Computed values

Sr$_{2}$RuNbO$_{6}$ [P4/mmm], +2% uniaxial strain along [001] by SevenNet-0 (machine-learned potential) → energy relative to the unstrained cell 3.028 meV/atom, uniaxial stress, positive in tension 3.639 GPa
hexagonal CdTe by HSE06 → calculated smallest direct gap 1.599 eV [observed: CdTe (P63mc): band gap 1.47 eV (film, UV-Vis absorption)]